Formula, Symmetry, Case, Theory, Remark, Result, measured
HfSnSe2Te2, -, "2D slab, in-plane uniaxial ε = +4%, ⊥ shortest lattice translation", DFT-LDA, -, D(E) averaged from about 0.2 eV below to about 0.2 eV above EF 0.209 states/eV per atom, -
trigonal Mg3MnZn2O6, "P3m1, trigonal", "P3m1 ordering, 25% unlike pairs", GGA-PBEsol, not the ground state, a-axis length 3.280 Å; lattice parameter c 15.53 Å; volumetric mass density 4.068 g/cm^3; average nearest-neighbor distance ⟨dNN⟩ 1.982 Å, -
Na2LiF3, P-3m1, -2% biaxial strain in the (0001) plane, GGA-PBE, -, strain perpendicular to the (0001) plane 1.151 %, -
rhombohedral Ge2ZrSnO6, "R3m, rhombohedral", ε_biax = +1% in the (10-10) plane, MACE-MPA-0 (machine-learned potential), -, total energy per atom referenced to zero strain 1.249 meV atom⁻¹; mean in-plane stress σ∥ (positive = tensile) 1.346 GPa, -
NbSeI2, -, "sheet, -1.2% biaxial strain in its plane", GGA-PBE, -, conduction band minimum below the vacuum level 4.64 eV, -
TaNb2N3, P-3m1, at 7.5 GPa, r²SCAN, -, volume 10.5 A^3/atom, -
rutile HfO2, P42/mnm, -, GGA-PBE, -, ΔEf -3.60 eV per atom, "HfO2 (phase not stated): formation enthalpy -271 kcal/mol, or -3.92 eV/atom (298 K)"
tetragonal SrTi3O6, "P4/mmm, tetragonal", -, GGA-PBEsol, -, volume 11.3 A^3/atom, -
tetragonal HfNiPb5, "P4/mmm, tetragonal", -, BLYP, -, D(E) averaged from about 0.2 eV below to about 0.2 eV above EF 0.680 states/eV per atom, -
BaSrZr2O6, I-42m, -, PBE+U, -, electron band mass 0.70 m0, -
cubic Re3MoO12, "Im-3m, cubic", cell parameters taken from W3MoO12, GGA-PBE, -, average nearest-neighbor distance ⟨dNN⟩ 1.907 Å; mean Re-site bond distance (CN = 6) 1.910 Å, -
NiAs-type PtBi, -, -, GGA-PBE, -, D(E) averaged from about 0.2 eV below to about 0.2 eV above EF 0.482 states/eV per atom; mean Fermi velocity ⟨vF⟩ 8.703 10⁵ m/s; G_VRH 29.69 GPa; Young's modulus E in the Hill approximation 81.50 GPa; elastic constant C11 137.5 GPa; elastic constant C12 94.05 GPa, -
rhombohedral ordered Sc0.4In0.2Ga0.4N, "R-3m, rhombohedral", -, PET-MAD-S 1.6 (machine-learned potential), -, softest optical mode frequency at q = 0 (negative if unstable) 87.35 1/cm, -
orthorhombic ordered BaHf0.25Zr0.25Ti0.5O3, "Amm2, orthorhombic", -, GGA-PBE, -, volume 14.2 A^3/atom, -
L10 NiFe, -, ε_biax = -1% in the (001) plane, CHGNet 0.3.0 (machine-learned potential), -, volume 11.1 A^3/atom, unstrained NiFe (P4/mmm): volume 11.49 Å³/atom (diffraction)
rock-salt YN, Fm-3m, -, GGA-PBE, -, B0 160 GPa, -
trigonal ordered Na0.75Li0.25S, "P-3m1, trigonal", -, GW (G0W0@PBE), -, calculated energy gap 2.91 eV, -
hexagonal MoSSe, "P-6m2, hexagonal", "P-6m2 ordering, 30% unlike pairs", PBE+D3(BJ), -, volumetric mass density 6.211 g/cm^3; average nearest-neighbor distance ⟨dNN⟩ 2.464 Å, -
tetragonal Pb2SnSe2Te, "I4mm, tetragonal", -1.5% [100] uniaxial strain, GGA-PBE, -, volume 31.5 A^3/atom, -
CdMnPI, Cm, -1% biaxial strain in the (001) plane, optB86b-vdW, -, D(E) averaged from about 0.4 eV below to about 0.4 eV above EF 0.404 states/eV per atom; maximum site-projected spin moment 3.246 μ_B, -
beta-GaSe, P63/mmc, -, PBE+D3(BJ), without LO-TO splitting, highest phonon wavenumber at q = 0 (without LO–TO splitting) 304 1/cm, "highest zone-centre phonon 306.4 cm⁻¹ (hexagonal layered (beta), single crystal, Raman scattering)"
orthorhombic Sr2ScNbO6, "Pmm2, orthorhombic", -, GGA-PBE, -, volume 13.7 A^3/atom, -
tetragonal CdSnAs2, "P-4m2, tetragonal", -, PBE+D3(BJ), -, G_VRH 20.68 GPa; Young's modulus E in the Hill approximation 54.79 GPa; ΔE relative to I-42d 24.69 meV atom⁻¹; polycrystalline Poisson's ratio ν (Hill average) 0.325; longitudinal sound velocity vl (polycrystalline) 3.798 km s⁻¹; transverse elastic wave velocity in the polycrystal 1.935 km s⁻¹, "CdSnAs2 (I-42d): Young's modulus 75.3 GPa, transverse speed of sound 2.06 km/s"
V2RuFe, P4/mmm, -1.6% biaxial strain in the (100) plane, CHGNet 0.3.0 (machine-learned potential), -, volume 12.7 A^3/atom, -